compound  symmetry  system  functional  remark  result  experiment
monoclinic Na2AgCl3  No. 12  -  GW (G0W0@HSE06)  -  calculated largest eigenvalue gap in the neighborhood of the Fermi level 5.175 eV; calculated energy separation between the highest filled and lowest empty states 5.175 eV  -
delafossite YCuO2  R-3m  Rh substituting for Cu, 25% Rh  vdW-DF-cx  doubtful  calculated largest eigenvalue gap in the neighborhood of the Fermi level 1.702 eV  undoped YCuO2 (phase not stated): optical gap 3.5 eV
GdZnAsO  P4/nmm  -  hybrid DFT (HSE06)  -  calculated largest eigenvalue gap in the neighborhood of the Fermi level 1.750 eV; calculated energy separation between the highest filled and lowest empty states 1.750 eV; largest local spin magnetic moment μ_spin 6.930 Bohr magnetons  -
Mg3CdS4  P-43m  -  M06-2X  -  calculated largest eigenvalue gap in the neighborhood of the Fermi level 5.952 eV; calculated energy separation between the highest filled and lowest empty states 5.952 eV  -
Sn3PtS3Se5  P3m1  -  hybrid DFT (HSE06)  -  calculated largest eigenvalue gap in the neighborhood of the Fermi level 0.889 eV; calculated energy separation between the highest filled and lowest empty states 0.889 eV  -
orthorhombic HfTi3O8  No. 71  substitutional sulfur on the oxygen site (S_O) (site 2 of 3), 1 in 32  optB88-vdW  -  calculated largest eigenvalue gap in the neighborhood of the Fermi level 1.259 eV; calculated energy separation between the highest filled and lowest empty states 1.259 eV  -
γ-Mg2GeO4  -  substitutional gold on the germanium site (Au_Ge), 1 in 8  DFT (LDA)  -  calculated largest eigenvalue gap in the neighborhood of the Fermi level 2.127 eV; calculated energy separation between the highest filled and lowest empty states 0.462 eV  Mg2GeO4 (spinel, Fd-3m): optical gap 5.1 eV (film, spectroscopic ellipsometry)
ZnGeO3  Pnma  B substituting for Ge, 1 in 8  r2SCAN+D3(BJ)  -  calculated largest eigenvalue gap in the neighborhood of the Fermi level 1.449 eV; calculated energy separation between the highest filled and lowest empty states 1.449 eV  -
β-CuCNS  No. 186  substitutional iron on the copper site (Fe_Cu), 1 in 8  hybrid DFT (HSE06)  -  calculated largest eigenvalue gap in the neighborhood of the Fermi level 2.379 eV; calculated energy separation between the highest filled and lowest empty states 2.379 eV; net μ_spin per cell 3 Bohr magnetons; largest local spin magnetic moment μ_spin 2.698 Bohr magnetons  undoped CuCNS (P63mc): band gap 3.6 eV
triclinic Sr2AlGeAs  No. 2  substitutional tin on the germanium site (Sn_Ge), 1 in 6  hybrid DFT (HSE06)  -  calculated largest eigenvalue gap in the neighborhood of the Fermi level 0.578 eV; calculated energy separation between the highest filled and lowest empty states 0.578 eV  -
triclinic Mg2CdZn3Te6  No. 1  -  DD-r2SCANH  -  calculated largest eigenvalue gap in the neighborhood of the Fermi level 2.717 eV; calculated energy separation between the highest filled and lowest empty states 2.717 eV  -
La4Ti3O12  R-3  -  TM  -  calculated largest eigenvalue gap in the neighborhood of the Fermi level 3.151 eV; calculated energy separation between the highest filled and lowest empty states 3.151 eV  optical gap 3.9 eV (at an unstated temperature, from a diffuse-reflectance Tauc plot, on a powder)
fergusonite YNbO4  -  -  hybrid DFT (HSE06)  -  calculated largest eigenvalue gap in the neighborhood of the Fermi level 5.145 eV; calculated energy separation between the highest filled and lowest empty states 5.145 eV  band gap 4.55 eV (monoclinic fergusonite, powder, UV-vis diffuse reflectance)
InPbClI2  -  sheet  hybrid DFT (HSE06)  -  calculated largest eigenvalue gap in the neighborhood of the Fermi level 2.845 eV; calculated energy separation between the highest filled and lowest empty states 2.845 eV  -
rhombohedral BaTiO3  -  substitutional cadmium on the titanium site (Cd_Ti), 1 in 7  DFT (r2SCAN)  -  calculated largest eigenvalue gap in the neighborhood of the Fermi level 2.866 eV; calculated energy separation between the highest filled and lowest empty states 0.000 eV  undoped BaTiO3 (tetragonal, P4mm): band gap 3.2 eV
pyrochlore Lu2Ge2O7  -  substitutional aluminum on the germanium site (Al_Ge), 1 in 8  DFT (r2SCAN)  -  calculated largest eigenvalue gap in the neighborhood of the Fermi level 4.333 eV; calculated energy separation between the highest filled and lowest empty states 0.000 eV  -